* PtSi in P63/mmc: LDA atomic volume 15 Å³ per atom [expt.: PtSi (Pnma): volume 14.79 Å³/atom (diffraction)]